Simulation summary

crystal	symmetry	system	method	remark	average volume per atom [A^3/atom]	experiment
GeSb2Te4	R-3m	-	SevenNet-l3i5 (machine-learned potential)	-	31	-
SnMgTe2	P-6m2	external pressure of 1 GPa	rev-vdW-DF2	-	38	-
Sn4C3Ge	P-4m2	-	PET-OMAD-S (machine-learned potential)	-	19	-
KMnP	P4/nmm	-	PBE	not the ground state	26	volume = 23.36 Å³/atom (diffraction)